Computed values

Formula; Space group; System; Method; Result; lab value
ZrMo2O8; C2/m; Y on Zr's site; the study of a defect in HSE06 (with r²SCAN+rVV10's lattice and size correction); "HSE06 donor charge transition level below the conduction band minimum 3.26 eV; defect acceptor ionization energy EA − EV calculated with HSE06 1.17 eV; deepest defect energy level above the VBM or below the CBM, whichever is closer (DFT-HSE06) 1.17 eV"; -
Ti5VC5; C2/m; temperature: 1600; PET-MAD, by classical dynamics at 300 K; linear CTE at 300 K (MD, universal potential) 7.2 ppm/°C; -
monoclinic LaBiOS2; -; -; r²SCAN+rVV10; computed bandgap 1.02 eV; LaBiOS2 (layered BiS2-type, P4/nmm): band gap = 1.1 eV (ceramic, 300 K, ultraviolet photoemission)
CuSbS3; R-3; -; r²SCAN+rVV10; "density 4.52 g/cm3; signed distance to the hull of all other phases (positive above) 38 meV/atom; atomization energy per atom 3.48 eV/atom"; -
cubic In8SbAs7; F-43m, no. 216; -; HSE06; computed bandgap 0.23 eV; -
tetragonal MgAuZn2 intermetallic; I4/mmm, no. 139; -; GGA-PBEsol; E_f -0.27 eV/atom; -
MnCd4In8Sn3As16; I-4m2; -; r²SCAN+rVV10; "maximum local magnetic moment 3.70 Bohr magnetons; magnetisation μ0M 0.00 T; magnitude of the spin polarization at the Fermi level 0.00 %; energy of the lowest non-ferromagnetic order relative to the ferromagnetic state -7 meV per magnetic atom"; -
LaNi4B; P6/mmm; (11-23) surface, no spin; r²SCAN; surface energy γ 1.75 J m⁻²; -
triclinic CrVMoO7 (chromium vanadium molybdenum oxide); P-1, no. 2; -; r²SCAN+U; bulk modulus B0 87 GPa; -
W2Ir3B5; P-6m2; -; r²SCAN; E_f -0.13 eV/atom; -
pyrite-type SiN2; -; -; an optimally tuned hybrid (PBE-based); "computed lowest direct band gap minus fundamental band gap from the optimally tuned hybrid 0.60 eV; tuned percentage of short-range HF exchange 26.2 %; ⟨r²⟩ − ⟨r⟩² of the Wannier function used for tuning 1.42 Å²"; -
tetragonal KZnAs (potassium zinc arsenide); P4/nmm, no. 129; (001) face; r²SCAN; IP 1.56 eV; -
tetragonal Zr2GeAsTe2; P-4m2, no. 115; -; r²SCAN+D4; net magnetic moment μ 0.00 μ_B/atom; -
orthorhombic Rb3BiBr6 (rubidium bismuth bromide); Pnma, no. 62; -; HSE06; computed bandgap 4.02 eV; -
monoclinic GeICl3; P21/m, no. 11; -; G0W0 with spin-orbit coupling; computed bandgap 5.67 eV; -
tetragonal YCuAs2 (yttrium copper arsenide); P4/nmm, no. 129; (103) face; r²SCAN; E_vac − EF 4.08 eV; -